zinc-blende CdTe [F-43m], +1% biaxial strain in the (111) plane
functional: CHGNet 0.3.0+D3(BJ) (machine-learned potential)
volume: 34.6 Å³ per atom
expt.: unstrained CdTe (F-43m): volume = 34.01 Å³/atom (diffraction)

Bi$_{2}$ScSbTe$_{6}$ [R3m, rhombohedral], +2.4% biaxial strain in the (0001) plane
functional: PET-MAD-S 1.6+D3(BJ) (machine-learned potential)
volume: 33.9 Å³ per atom

TiCo6Ge6 [P6/mmm], +2% biaxial strain in the (11-20) plane
functional: PBEsol
volume: 12.9 Å³ per atom

24R-SiC, +0.75% uniaxial strain along [11-20]
functional: PET-OMat-S (machine-learned potential)
volume: 10.5 Å³ per atom
expt.: unstrained SiC (24-layer polytype, R3m): volume = 10.37 Å³/atom (diffraction)